Relaxed structures from a DFT study of Si on Sb's site in Sb2S3 (Pnma)

They can include metastable forms and reference structures, such as a clean host or a free molecule. Learned potentials proposed many of the starting structures, and made any amorphous part.

A periodic cell (S72Sb47Si, atomic moments summing to 0.5 μB), relaxed in r2SCAN+rVV10:
120
Lattice="0 11.4668 -11.2231 0 -11.4668 -11.2231 -11.522 0 -11.2231" pbc="T T T"
S -11.518 -0.498 -29.816
Sb -9.595 -1.167 -28.08
S -11.52 1.451 -26.993
S -7.697 1.458 -27.015
S -11.52 -2.297 -26.311
S -7.672 -2.298 -26.316
Sb -9.597 2.533 -25.716
S -9.595 -5.203 -25.556
S -9.604 6.271 -25.542
S -9.595 0.513 -24.204
S -5.754 0.492 -24.217
Sb -9.597 -3.177 -24.039
Sb -5.756 -3.191 -24.039
S -11.52 -7.851 -23.576
S -11.518 3.433 -23.428
S -7.654 3.423 -23.443
S -7.676 -4.279 -22.768
S -11.52 7.207 -22.755
S -7.688 7.188 -22.758
Sb -7.604 1.132 -22.507
Sb -3.656 1.237 -22.368
Sb -9.604 -6.86 -21.713
Sb -5.717 4.55 -21.7
Sb -9.591 4.551 -21.678
S -9.595 -1.444 -21.397
S -5.751 -1.433 -21.399
S -1.92 -1.394 -21.401
S -9.595 10.071 -21.401
S -9.756 -9.188 -20.857
S -1.75 2.266 -20.879
S -9.594 2.302 -20.671
S -5.701 2.289 -20.697
Sb -3.819 -2.527 -20.158
Sb -7.694 8.938 -20.157
Sb -11.518 8.977 -20.152
Sb -11.518 -2.541 -20.139
Sb -7.668 -2.537 -20.14
S -11.521 -6.256 -19.94
S -7.713 -6.256 -19.942
S -3.854 -6.263 -19.939
S -11.517 5.235 -19.933
S -7.659 5.203 -19.937
S -3.798 5.202 -19.942
S -11.519 -0.51 -18.625
S -7.671 -0.517 -18.614
S -3.832 -0.517 -18.609
S -7.685 10.949 -18.609
Sb -11.517 3.171 -18.474
Sb -7.654 3.175 -18.463
Sb -7.711 -8.278 -18.409
Sb -3.806 3.186 -18.398
Sb -0.001 3.228 -18.347
S -9.601 -3.434 -17.851
S -5.762 -3.438 -17.841
S -1.915 -3.438 -17.838
S -9.605 8.028 -17.835
S -5.758 8.029 -17.84
S -5.796 -7.206 -17.173
S -1.94 -7.21 -17.169
S -9.574 4.256 -17.168
S -5.72 4.259 -17.171
S -9.617 -7.145 -17.124
S -1.905 4.325 -17.118
Sb -9.594 -1.168 -16.877
Sb -5.751 -1.172 -16.857
Sb -1.919 -1.167 -16.859
Sb -5.764 10.294 -16.857
Sb -7.678 -4.553 -16.083
Sb -3.837 -4.558 -16.089
Sb -0.001 -4.554 -16.09
Sb -7.686 6.91 -16.09
Sb -3.846 6.915 -16.078
S -11.52 1.473 -15.833
S -3.82 1.459 -15.791
S -3.816 -10.077 -15.732
S -7.704 1.384 -15.725
S -11.52 -2.274 -15.09
S -7.678 -2.284 -15.103
S -3.847 -2.298 -15.094
S -3.838 9.184 -15.099
Sb -1.914 -8.849 -14.624
Sb -9.606 2.612 -14.613
Sb -5.756 -8.968 -14.477
Sb -5.765 2.494 -14.472
Sb -1.92 2.534 -14.492
S -5.768 -5.218 -14.333
S -1.926 -5.204 -14.332
S -5.755 6.25 -14.329
S -1.917 6.274 -14.317
S -5.767 0.488 -12.99
S -1.923 0.513 -12.979
S -1.679 -10.787 -12.892
S -9.852 0.682 -12.88
Sb -9.604 -3.175 -12.803
Sb -5.768 -3.194 -12.817
Sb -1.928 -3.176 -12.817
Sb -1.918 8.294 -12.802
S -3.823 -8.008 -12.231
S -3.864 3.421 -12.218
S -7.697 3.457 -12.229
Si -0.017 -9.891 -11.657
S -3.844 -4.281 -11.545
S 0 -4.258 -11.545
S -3.832 7.192 -11.534
Sb -3.922 1.129 -11.282
Sb 0 1.17 -11.216
Sb -7.879 1.24 -11.136
Sb -1.905 -6.865 -10.495
Sb -5.791 4.549 -10.48
Sb -1.917 4.553 -10.455
S -5.766 -1.436 -10.174
S -1.924 -1.445 -10.173
S -5.815 2.291 -9.472
S -1.92 2.302 -9.449
Sb -3.845 -2.54 -8.912
S -3.846 -0.517 -7.39
Sb -3.866 3.176 -7.24
S -1.92 -3.433 -6.626
Sb -1.919 -1.166 -5.653
Sb 0 -4.54 -4.846

A periodic cell (S36Sb23Si, charge -1), relaxed in r2SCAN+rVV10:
60
Lattice="0 0 -11.2231 0 -11.4668 0 -11.522 0 0" pbc="T T T"
Sb -7.729 -10.106 -10.958
Sb -5.441 -6.913 -10.489
Sb -1.557 -6.848 -10.407
S -9.692 -1.472 -10.164
S -5.836 -1.473 -10.178
S -2.02 -1.503 -10.195
Sb -9.462 -6.668 -10.143
S -1.21 -9.381 -9.993
S -5.778 -9.181 -9.494
S -9.428 -9.032 -9.378
Sb -0.077 -2.691 -9.037
Sb -3.93 -2.616 -8.969
Sb -7.775 -2.597 -8.922
S -3.598 -6.46 -8.749
S -11.419 -6.224 -8.642
S -7.626 -6.152 -8.512
S -7.74 -0.506 -7.457
S -3.906 -0.62 -7.404
S -0.15 -0.645 -7.449
Sb -7.667 -8.28 -7.12
Sb -3.804 -8.431 -6.967
Sb -10.902 -9.284 -6.744
S -9.655 -3.399 -6.653
S -5.846 -3.467 -6.625
S -1.976 -3.52 -6.608
S -5.651 -7.188 -5.913
S -9.537 -7.32 -5.819
S -2.016 -7.186 -5.841
Sb -9.706 -0.937 -5.831
Sb -5.851 -1.219 -5.624
Sb -2.044 -1.245 -5.629
Sb -3.897 -4.643 -4.857
Sb -7.765 -4.538 -4.918
Sb -0.017 -4.512 -4.917
S -3.86 -10.067 -4.648
S -0.098 -9.981 -4.449
S -7.724 -10.179 -4.258
S -7.711 -2.297 -3.898
S -3.928 -2.317 -3.894
S -0.07 -2.287 -3.873
Sb -2.111 -8.533 -3.698
Sb -5.8 -9.018 -3.134
Sb -9.556 -8.833 -3.089
S -5.83 -5.255 -3.112
S -9.627 -5.153 -3.113
S -1.973 -5.156 -3.132
S -1.89 -10.791 -1.788
S -5.581 -11.025 -1.688
Sb -5.799 -3.228 -1.625
Sb -9.6 -3.131 -1.626
Sb -1.964 -3.116 -1.646
S -10.126 -10.714 -1.356
S -0.053 -7.681 -1.409
S -7.636 -8.075 -1.127
S -3.814 -7.998 -0.924
Si -0.393 -9.656 -0.753
S -0.039 -4.21 -0.378
S -7.721 -4.276 -0.328
S -3.859 -4.306 -0.345
Sb -3.747 -10.333 -0.053

A periodic cell (S36Sb23Si, charge +1), relaxed in r2SCAN+rVV10:
60
Lattice="0 0 -11.2231 0 -11.4668 0 -11.522 0 0" pbc="T T T"
Sb -7.775 -10.301 -11.219
Sb -3.73 -10.301 -11.212
Sb -5.754 -6.991 -10.5
Sb -9.602 -6.826 -10.512
Sb -1.895 -6.83 -10.508
S -5.798 -1.467 -10.169
S -9.624 -1.415 -10.157
S -1.966 -1.431 -10.153
S -9.933 -9.266 -9.847
S -1.571 -9.262 -9.84
S -5.767 -9.24 -9.466
Sb -7.72 -2.561 -8.921
Sb -3.862 -2.568 -8.917
Sb -0.021 -2.523 -8.905
S -7.752 -6.385 -8.718
S -3.76 -6.397 -8.717
S -11.514 -6.24 -8.718
S -7.694 -0.566 -7.358
S -3.864 -0.569 -7.36
S -0.018 -0.526 -7.353
Sb -7.687 -8.383 -7.186
Sb -3.8 -8.39 -7.175
Sb -11.504 -8.275 -7.165
S -9.611 -3.474 -6.589
S -5.77 -3.478 -6.584
S -1.926 -3.475 -6.592
S -5.74 -7.315 -5.997
S -9.572 -7.2 -5.901
S -1.907 -7.202 -5.9
Sb -9.617 -1.206 -5.624
Sb -5.779 -1.211 -5.615
Sb -1.941 -1.206 -5.626
Sb -7.68 -4.568 -4.84
Sb -3.836 -4.569 -4.837
Sb -11.519 -4.549 -4.833
S -0.01 -9.973 -4.603
S -7.744 -10.102 -4.456
S -3.791 -10.11 -4.461
S -7.681 -2.314 -3.846
S -3.862 -2.315 -3.845
S -0.011 -2.296 -3.839
Sb -9.625 -8.841 -3.364
Sb -1.915 -8.847 -3.367
Sb -5.769 -9.014 -3.191
S -5.76 -5.263 -3.09
S -9.6 -5.191 -3.079
S -1.921 -5.183 -3.078
S -5.752 -11.003 -1.711
S -9.946 -10.733 -1.562
Sb -5.756 -3.253 -1.568
Sb -9.583 -3.172 -1.564
Sb -1.922 -3.165 -1.555
S -1.57 -10.743 -1.536
S -11.514 -7.67 -1.225
S -7.655 -8.028 -0.998
S -3.859 -8.032 -0.995
Si -11.515 -9.602 -0.345
S -7.691 -4.329 -0.286
S -3.809 -4.322 -0.285
S -11.508 -4.236 -0.277

A periodic cell (S36Sb23Si, charge +1), relaxed in HSE06:
60
Lattice="0 0 -11.2231 0 -11.4668 0 -11.522 0 0" pbc="T T T"
Sb -7.746 -10.152 -10.952
Sb -5.544 -6.955 -10.532
Sb -1.719 -6.922 -10.541
Sb -9.401 -6.803 -10.321
S -1.981 -1.469 -10.154
S -5.788 -1.45 -10.145
S -9.627 -1.442 -10.128
S -1.29 -9.385 -10.031
S -5.79 -9.193 -9.484
S -9.492 -9.074 -9.36
Sb -7.719 -2.522 -8.9
Sb -3.874 -2.549 -8.904
Sb -0.033 -2.508 -8.904
S -3.637 -6.536 -8.794
S -11.488 -6.3 -8.679
S -7.619 -6.217 -8.645
Sb -7.673 -8.301 -7.292
S -7.704 -0.557 -7.338
S -3.866 -0.595 -7.34
S -0.031 -0.556 -7.331
Sb -11.458 -8.306 -7.159
Sb -3.846 -8.418 -7.07
S -9.616 -3.454 -6.585
S -5.783 -3.465 -6.566
S -1.935 -3.465 -6.574
S -5.671 -7.224 -5.987
S -9.586 -7.291 -5.903
S -1.921 -7.223 -5.917
Sb -9.619 -1.215 -5.627
Sb -5.78 -1.226 -5.598
Sb -1.945 -1.22 -5.621
Sb -7.689 -4.564 -4.841
Sb -3.858 -4.546 -4.844
Sb -0.007 -4.541 -4.832
S -3.912 -10.045 -4.614
S -0.066 -9.937 -4.568
S -7.774 -10.197 -4.306
S -7.696 -2.332 -3.865
S -3.878 -2.316 -3.847
S -0.018 -2.314 -3.847
Sb -2.022 -8.737 -3.585
Sb -5.833 -9.031 -3.223
Sb -9.674 -8.911 -3.224
S -9.606 -5.193 -3.101
S -5.778 -5.233 -3.105
S -1.935 -5.179 -3.11
S -1.9 -10.771 -1.831
S -5.683 -10.972 -1.688
Sb -5.76 -3.265 -1.578
Sb -9.596 -3.227 -1.563
Sb -1.922 -3.219 -1.559
S -10.122 -10.7 -1.371
S -0.084 -7.69 -1.418
S -3.82 -8.018 -0.953
S -7.673 -8.037 -0.943
Si -0.38 -9.66 -0.759
S -7.691 -4.308 -0.289
S -3.835 -4.329 -0.302
S -0.003 -4.266 -0.29
Sb -3.819 -10.345 -0.11

A periodic cell (S36Sb23Si, net moment 1 μB), relaxed in HSE06:
60
Lattice="0 0 -11.2231 0 -11.4668 0 -11.522 0 0" pbc="T T T"
Sb -3.749 -10.251 -11.181
Sb -7.794 -10.249 -11.174
Sb -9.603 -6.894 -10.493
Sb -5.755 -6.94 -10.489
Sb -1.899 -6.895 -10.496
S -9.613 -1.423 -10.152
S -5.788 -1.45 -10.154
S -1.962 -1.429 -10.151
S -1.758 -9.194 -9.657
S -9.746 -9.182 -9.631
S -5.764 -9.177 -9.489
Sb -7.709 -2.528 -8.922
Sb -3.86 -2.531 -8.92
Sb -0.021 -2.49 -8.917
S -7.683 -6.299 -8.74
S -3.825 -6.313 -8.741
S 0 -6.265 -8.738
S -7.691 -0.568 -7.357
S -3.859 -0.569 -7.358
S -0.013 -0.542 -7.352
Sb -7.679 -8.285 -7.242
Sb -3.817 -8.287 -7.228
Sb -11.507 -8.249 -7.205
S -9.608 -3.446 -6.597
S -5.765 -3.45 -6.588
S -1.92 -3.445 -6.598
S -5.744 -7.278 -5.974
S -9.581 -7.2 -5.95
S -1.911 -7.202 -5.942
Sb -9.611 -1.2 -5.636
Sb -5.776 -1.206 -5.625
Sb -1.938 -1.199 -5.637
Sb -7.673 -4.552 -4.859
Sb -3.831 -4.551 -4.855
Sb -11.514 -4.539 -4.855
S -0.02 -9.997 -4.576
S -7.741 -10.087 -4.478
S -3.82 -10.087 -4.479
S -7.684 -2.313 -3.887
S -3.849 -2.311 -3.884
S -0.005 -2.303 -3.874
Sb -9.632 -8.919 -3.329
Sb -1.931 -8.914 -3.334
Sb -5.781 -9.04 -3.206
S -9.596 -5.174 -3.116
S -5.756 -5.196 -3.122
S -1.915 -5.171 -3.114
S -5.77 -10.961 -1.683
S -9.862 -10.774 -1.601
S -1.681 -10.779 -1.605
Sb -9.586 -3.195 -1.592
Sb -5.75 -3.214 -1.594
Sb -1.91 -3.19 -1.59
S -11.52 -7.857 -1.089
S -7.683 -8.032 -0.988
S -3.845 -8.035 -0.997
Si -0.021 -9.869 -0.331
S -7.669 -4.278 -0.329
S -3.825 -4.273 -0.329
S -11.507 -4.242 -0.328

A periodic cell (S36Sb23Si, charge -1), relaxed in HSE06:
60
Lattice="0 0 -11.2231 0 -11.4668 0 -11.522 0 0" pbc="T T T"
Sb -7.793 -10.263 -11.204
Sb -3.753 -10.255 -11.196
Sb -9.636 -6.978 -10.521
Sb -1.88 -6.975 -10.52
Sb -5.757 -6.903 -10.43
S -5.782 -1.449 -10.152
S -9.599 -1.417 -10.144
S -1.964 -1.415 -10.144
S -9.572 -9.153 -9.459
S -5.759 -9.151 -9.479
S -1.942 -9.16 -9.476
Sb -7.704 -2.536 -8.924
Sb -3.854 -2.537 -8.928
Sb -0.018 -2.476 -8.921
S -0.001 -6.273 -8.764
S -7.653 -6.228 -8.748
S -3.858 -6.233 -8.748
S -7.683 -0.572 -7.356
S -3.86 -0.573 -7.358
S -0.01 -0.536 -7.352
Sb -7.664 -8.216 -7.256
Sb -3.828 -8.216 -7.25
Sb -11.507 -8.233 -7.221
S -9.606 -3.438 -6.6
S -5.76 -3.448 -6.573
S -1.915 -3.438 -6.6
S -9.593 -7.168 -5.967
S -1.897 -7.17 -5.962
S -5.742 -7.192 -5.93
Sb -9.611 -1.192 -5.631
Sb -5.773 -1.194 -5.621
Sb -1.936 -1.192 -5.633
Sb -7.662 -4.556 -4.869
Sb -3.835 -4.556 -4.866
Sb -11.51 -4.549 -4.861
S -0.021 -10.028 -4.568
S -7.724 -10.058 -4.524
S -3.841 -10.059 -4.518
S -7.687 -2.312 -3.888
S -3.838 -2.311 -3.885
S -0.001 -2.305 -3.883
Sb -9.628 -8.972 -3.291
Sb -1.935 -8.967 -3.29
Sb -5.783 -9.028 -3.241
S -9.596 -5.176 -3.118
S -5.752 -5.177 -3.124
S -1.908 -5.175 -3.117
S -5.772 -10.957 -1.706
S -9.752 -10.871 -1.682
S -1.78 -10.864 -1.68
Sb -9.587 -3.195 -1.601
Sb -5.747 -3.19 -1.6
Sb -1.903 -3.192 -1.602
S -7.702 -8.052 -1.009
S -3.829 -8.052 -1.015
S 0 -8.108 -0.938
S -7.661 -4.263 -0.342
S -3.825 -4.259 -0.341
S -11.504 -4.248 -0.332
Si -0.016 -10.247 -0.185

A periodic cell (S36Sb23Si, net moment 1 μB), relaxed in HSE06 with forces of up to 0.11 eV/Å left:
60
Lattice="0 0 -11.2231 0 -11.4668 0 -11.522 0 0" pbc="T T T"
Sb -7.8 -10.274 -11.208
Sb -3.724 -10.274 -11.206
Sb -5.745 -6.973 -10.5
Sb -9.599 -6.889 -10.497
Sb -1.886 -6.891 -10.5
S -5.791 -1.459 -10.144
S -9.617 -1.423 -10.143
S -1.965 -1.432 -10.142
S -9.796 -9.208 -9.692
S -1.715 -9.208 -9.69
S -5.762 -9.184 -9.467
Sb -7.712 -2.535 -8.912
Sb -3.865 -2.539 -8.911
Sb -0.024 -2.494 -8.912
S -11.512 -6.271 -8.741
S -7.709 -6.32 -8.747
S -3.799 -6.328 -8.749
S -7.696 -0.575 -7.349
S -3.861 -0.576 -7.349
S -0.017 -0.548 -7.342
Sb -7.677 -8.297 -7.239
Sb -3.809 -8.3 -7.233
Sb -11.502 -8.242 -7.175
S -9.612 -3.451 -6.584
S -5.769 -3.456 -6.581
S -1.923 -3.452 -6.584
S -5.742 -7.284 -5.996
S -9.577 -7.194 -5.937
S -1.904 -7.194 -5.941
Sb -9.618 -1.205 -5.625
Sb -5.782 -1.211 -5.619
Sb -1.946 -1.204 -5.628
Sb -7.684 -4.555 -4.848
Sb -3.832 -4.556 -4.845
Sb -11.518 -4.544 -4.841
S -0.014 -9.999 -4.564
S -7.733 -10.083 -4.492
S -3.818 -10.089 -4.494
S -7.685 -2.317 -3.875
S -3.854 -2.317 -3.874
S -0.009 -2.307 -3.863
Sb -9.628 -8.926 -3.309
Sb -1.925 -8.931 -3.31
Sb -5.775 -9.049 -3.226
S -9.6 -5.176 -3.104
S -5.759 -5.205 -3.112
S -1.918 -5.174 -3.102
S -5.76 -10.971 -1.698
S -9.849 -10.786 -1.602
S -1.681 -10.788 -1.598
Sb -9.588 -3.193 -1.586
Sb -5.753 -3.225 -1.586
Sb -1.914 -3.188 -1.583
S -11.52 -7.872 -1.108
S -7.67 -8.042 -0.99
S -3.846 -8.041 -0.99
S -7.677 -4.283 -0.32
S -3.823 -4.279 -0.319
S -11.51 -4.237 -0.318
Si 0.001 -9.846 -0.244

A periodic cell (S36Sb23Si, charge +1), relaxed in DD-RSH-CAM:
60
Lattice="0 0 -11.2231 0 -11.4668 0 -11.522 0 0" pbc="T T T"
Sb -7.746 -10.155 -10.955
Sb -5.546 -6.952 -10.53
Sb -1.721 -6.921 -10.545
Sb -9.403 -6.8 -10.321
S -1.983 -1.468 -10.158
S -9.628 -1.44 -10.133
S -5.79 -1.449 -10.149
S -1.287 -9.39 -10.034
S -5.787 -9.195 -9.482
S -9.493 -9.075 -9.357
Sb -3.875 -2.553 -8.906
Sb -7.72 -2.525 -8.903
Sb -0.034 -2.511 -8.906
S -3.635 -6.532 -8.792
S -11.49 -6.297 -8.677
S -7.617 -6.214 -8.643
Sb -7.672 -8.304 -7.293
S -7.705 -0.556 -7.34
S -3.867 -0.594 -7.342
S -0.031 -0.555 -7.333
Sb -11.457 -8.308 -7.156
Sb -3.846 -8.419 -7.066
S -9.616 -3.456 -6.585
S -5.782 -3.468 -6.566
S -1.935 -3.466 -6.575
S -5.672 -7.221 -5.983
S -9.584 -7.289 -5.899
S -1.92 -7.218 -5.914
Sb -9.62 -1.213 -5.625
Sb -5.781 -1.224 -5.598
Sb -1.945 -1.218 -5.62
Sb -7.689 -4.566 -4.842
Sb -3.857 -4.548 -4.844
Sb -0.007 -4.543 -4.833
S -3.912 -10.048 -4.616
S -0.066 -9.939 -4.572
S -7.776 -10.201 -4.308
S -7.696 -2.33 -3.865
S -3.879 -2.313 -3.846
S -0.018 -2.312 -3.847
Sb -2.022 -8.733 -3.585
Sb -5.834 -9.03 -3.224
Sb -9.673 -8.908 -3.227
S -9.606 -5.194 -3.1
S -5.778 -5.234 -3.104
S -1.934 -5.18 -3.108
S -1.896 -10.774 -1.832
S -5.684 -10.974 -1.688
Sb -5.759 -3.262 -1.577
Sb -9.596 -3.224 -1.562
Sb -1.921 -3.215 -1.557
S -10.123 -10.703 -1.37
S -0.085 -7.692 -1.42
S -3.82 -8.016 -0.954
S -7.673 -8.034 -0.943
Si -0.38 -9.662 -0.761
S -7.691 -4.309 -0.285
S -3.834 -4.329 -0.299
S -0.002 -4.267 -0.287
Sb -3.815 -10.345 -0.105

A periodic cell (S36Sb23Si, net moment 1 μB), relaxed in DD-RSH-CAM:
60
Lattice="0 0 -11.2231 0 -11.4668 0 -11.522 0 0" pbc="T T T"
Sb -7.793 -10.256 -11.173
Sb -3.747 -10.254 -11.18
Sb -9.607 -6.889 -10.499
Sb -5.755 -6.933 -10.493
Sb -1.898 -6.894 -10.501
S -9.608 -1.424 -10.158
S -5.788 -1.447 -10.163
S -1.969 -1.43 -10.156
S -1.754 -9.195 -9.652
S -9.752 -9.181 -9.629
S -5.763 -9.173 -9.486
Sb -7.705 -2.528 -8.926
Sb -3.866 -2.532 -8.923
Sb -0.021 -2.488 -8.927
S -7.686 -6.301 -8.74
S -3.822 -6.314 -8.741
S -0.001 -6.265 -8.736
S -7.69 -0.564 -7.362
S -3.858 -0.564 -7.364
S -0.015 -0.543 -7.356
Sb -7.679 -8.285 -7.236
Sb -3.814 -8.287 -7.222
Sb -11.508 -8.248 -7.198
S -5.765 -3.451 -6.585
S -9.611 -3.441 -6.597
S -1.917 -3.439 -6.6
S -5.742 -7.279 -5.967
S -9.58 -7.2 -5.942
S -1.911 -7.204 -5.932
Sb -9.61 -1.189 -5.633
Sb -5.775 -1.199 -5.629
Sb -1.941 -1.19 -5.634
Sb -7.674 -4.564 -4.862
Sb -3.829 -4.562 -4.859
Sb -11.515 -4.549 -4.855
S -0.023 -9.997 -4.583
S -7.739 -10.086 -4.484
S -3.821 -10.086 -4.486
S -7.681 -2.317 -3.887
S -3.852 -2.316 -3.882
S -0.005 -2.305 -3.874
Sb -9.635 -8.922 -3.336
Sb -1.932 -8.916 -3.337
Sb -5.781 -9.04 -3.212
S -9.597 -5.175 -3.112
S -5.754 -5.195 -3.119
S -1.915 -5.173 -3.108
S -5.769 -10.962 -1.685
S -9.868 -10.772 -1.597
S -1.676 -10.779 -1.601
Sb -9.587 -3.197 -1.587
Sb -5.75 -3.217 -1.584
Sb -1.907 -3.191 -1.586
S -11.52 -7.854 -1.095
S -7.684 -8.036 -0.992
S -3.846 -8.037 -1.001
Si -0.022 -9.861 -0.327
S -7.671 -4.277 -0.321
S -3.82 -4.272 -0.322
S -11.506 -4.244 -0.322

A periodic cell (S36Sb23Si, charge -1), relaxed in DD-RSH-CAM:
60
Lattice="0 0 -11.2231 0 -11.4668 0 -11.522 0 0" pbc="T T T"
Sb -7.792 -10.266 -11.204
Sb -3.754 -10.258 -11.196
Sb -9.635 -6.975 -10.52
Sb -1.88 -6.973 -10.519
Sb -5.757 -6.902 -10.433
S -5.784 -1.447 -10.156
S -9.601 -1.413 -10.148
S -1.964 -1.411 -10.148
S -9.576 -9.157 -9.458
S -5.759 -9.153 -9.477
S -1.937 -9.163 -9.476
Sb -7.706 -2.538 -8.926
Sb -3.855 -2.539 -8.931
Sb -0.019 -2.479 -8.922
S -0.001 -6.269 -8.761
S -7.654 -6.226 -8.747
S -3.857 -6.231 -8.747
S -7.684 -0.57 -7.358
S -3.86 -0.571 -7.36
S -0.01 -0.534 -7.353
Sb -7.665 -8.219 -7.256
Sb -11.506 -8.235 -7.219
Sb -3.827 -8.22 -7.25
S -5.76 -3.451 -6.575
S -9.606 -3.441 -6.601
S -1.914 -3.441 -6.6
S -9.592 -7.166 -5.963
S -1.897 -7.169 -5.957
S -5.741 -7.192 -5.927
Sb -9.611 -1.191 -5.63
Sb -5.773 -1.193 -5.62
Sb -1.937 -1.19 -5.632
Sb -11.51 -4.551 -4.862
Sb -7.662 -4.559 -4.87
Sb -3.835 -4.558 -4.867
S -0.022 -10.03 -4.572
S -7.724 -10.061 -4.528
S -3.843 -10.062 -4.522
S -7.687 -2.31 -3.887
S -3.838 -2.308 -3.884
S -0.002 -2.302 -3.882
Sb -9.628 -8.972 -3.292
Sb -1.936 -8.966 -3.291
Sb -5.784 -9.026 -3.244
S -9.596 -5.177 -3.116
S -5.752 -5.178 -3.122
S -1.908 -5.176 -3.115
S -5.772 -10.96 -1.707
S -9.755 -10.873 -1.68
S -1.777 -10.866 -1.679
Sb -9.586 -3.192 -1.599
Sb -5.746 -3.187 -1.599
Sb -1.902 -3.188 -1.601
S -7.702 -8.05 -1.009
S -3.829 -8.05 -1.016
S 0 -8.104 -0.94
S -7.66 -4.265 -0.338
S -3.825 -4.26 -0.337
S -11.503 -4.249 -0.328
Si -0.016 -10.242 -0.184

A periodic cell (S36Sb23Si, net moment 1 μB), relaxed in DD-RSH-CAM with forces of up to 0.13 eV/Å left:
60
Lattice="0 0 -11.2231 0 -11.4668 0 -11.522 0 0" pbc="T T T"
Sb -7.805 -10.283 -11.211
Sb -3.722 -10.277 -11.207
Sb -5.736 -6.966 -10.498
Sb -9.597 -6.883 -10.496
Sb -1.898 -6.882 -10.504
S -5.791 -1.456 -10.152
S -9.617 -1.422 -10.147
S -1.969 -1.431 -10.149
S -9.801 -9.207 -9.692
S -1.705 -9.205 -9.691
S -5.766 -9.186 -9.468
Sb -7.711 -2.537 -8.918
Sb -3.867 -2.543 -8.915
Sb -0.028 -2.493 -8.918
S -11.518 -6.275 -8.74
S -7.706 -6.318 -8.746
S -3.798 -6.317 -8.738
S -7.696 -0.575 -7.351
S -3.862 -0.577 -7.352
S -0.018 -0.548 -7.344
Sb -7.673 -8.298 -7.235
Sb -3.815 -8.299 -7.23
Sb -11.496 -8.238 -7.162
S -5.767 -3.459 -6.585
S -1.924 -3.453 -6.587
S -9.612 -3.449 -6.584
S -5.744 -7.278 -5.99
S -9.569 -7.194 -5.928
S -1.908 -7.194 -5.937
Sb -9.62 -1.198 -5.622
Sb -5.782 -1.211 -5.621
Sb -1.946 -1.202 -5.626
Sb -7.679 -4.562 -4.853
Sb -11.52 -4.55 -4.843
Sb -3.833 -4.559 -4.847
S -0.016 -10.004 -4.568
S -7.733 -10.082 -4.501
S -3.82 -10.091 -4.504
S -7.685 -2.322 -3.871
S -3.855 -2.316 -3.871
S -0.009 -2.308 -3.859
Sb -9.63 -8.929 -3.312
Sb -1.927 -8.932 -3.316
Sb -5.775 -9.045 -3.234
S -9.598 -5.17 -3.102
S -5.758 -5.205 -3.108
S -1.919 -5.173 -3.1
S -5.759 -10.971 -1.702
S -9.851 -10.795 -1.606
S -1.678 -10.79 -1.598
Sb -9.589 -3.192 -1.576
Sb -5.748 -3.226 -1.58
Sb -1.915 -3.187 -1.579
S 0.001 -7.875 -1.108
S -7.665 -8.045 -0.988
S -3.85 -8.044 -0.998
S -7.674 -4.282 -0.313
S -3.82 -4.275 -0.31
S -11.513 -4.235 -0.31
Si -11.517 -9.844 -0.242
